First-principles data

With BLYP, we obtain for Cu2CrGaO4 (space group P-3m1) (spins 120° spiral) a calculated band gap of 1.07 eV. Measurements on CuGa0.5Cr0.5O2 (alloy, rhombohedral delafossite, R-3m) find a band gap of 2.86 eV (film, 10 K, UV-Vis transmittance).